Computed values

tetragonal WCo3Al2 intermetallic (P4/mmm, No. 123) | PET-OMat-S (machine-learned potential) | volume 12.1 Å³/atom
IrSiTe (P21/c) | hybrid DFT (HSE06) | volume 19.1 Å³/atom
orthorhombic potassium sodium platinum arsenide (KNaPtAs2) (Cmcm, No. 63) | hybrid DFT (HSE06) | volume 25.1 Å³/atom
orthorhombic PdPb4 intermetallic (Ccce, No. 68) | EAM (force field) | volume 28.9 Å³/atom
SnTiS2Se2 (P-1) | rev-vdW-DF2 | volume 22.6 Å³/atom
Y2Zn8InGa (Immm) | DFT (r2SCAN) | volume 17.6 Å³/atom
cubic CoNi3Mn4 intermetallic (Im-3m, No. 229) | DFT (r2SCAN) | volume 12.3 Å³/atom
tetragonal magnesium copper oxide (Mg4CuO5) (I4/mmm, No. 139) | DFT (PBEsol) | volume 9.3 Å³/atom
Sc4SnBiN2 (P-6m2) | r2SCAN+D3(BJ) | volume 17.0 Å³/atom
monoclinic hafnium selenide (Hf2Se3) (C2/c, No. 15) | PET-OMat-S (machine-learned potential) | volume 22.5 Å³/atom
tetragonal titanium ruthenium silicide (TiRu5Si4) (P4/mmm, No. 123) | MACE-MPA-0 (machine-learned potential) | volume 12.9 Å³/atom
SrBiCuS2Se (Cmcm) | DFT (PBEsol) | volume 23.3 Å³/atom
monoclinic RbKBa4Bi2O10 (C2/m, No. 12) | DFT (PBEsol) | volume 18.6 Å³/atom
monoclinic AgNCO (P21/m, No. 11) | rev-vdW-DF2 | volume 14.9 Å³/atom [measured: volume 14.89 Å³/atom (diffraction)]
GaCl (C2/m) | PET-OMAD-S+D3(BJ) (machine-learned potential) | volume 25.3 Å³/atom
BaGa4 (I4/mmm) | r2SCAN+SOC | volume 22.4 Å³/atom [measured: volume 22.48 Å³/atom (diffraction)]
cubic rhodium platinum germanide (RhPtGe) (F-43m, No. 216) | DFT (PBEsol) | volume 15.7 Å³/atom
orthorhombic IrNi6Ag5 intermetallic (Immm, No. 71) | DFT (PBEsol) | volume 13.3 Å³/atom
monoclinic barium indium selenide (Ba2InSe4) (P21/m, No. 11) | PET-OMAD-S (machine-learned potential) | volume 30.5 Å³/atom
1T-HfS2 (P-3m1, No. 164) | rev-vdW-DF2 | volume 22.0 Å³/atom
rhombohedral BaPb3 intermetallic (R-3m, No. 166) | DFT (PBEsol) | volume 32.4 Å³/atom
orthorhombic TiCo2Al intermetallic (Imm2, No. 44) | DFT (PBEsol) | volume 12.1 Å³/atom
tetragonal nickel gallium antimonide (Ni5Ga2Sb) (I4/mmm, No. 139) | DFT (PBEsol) | volume 12.2 Å³/atom
cubic Ti4CuAg11 intermetallic (Pm-3m, No. 221) | DFT (PBEsol) | volume 16.2 Å³/atom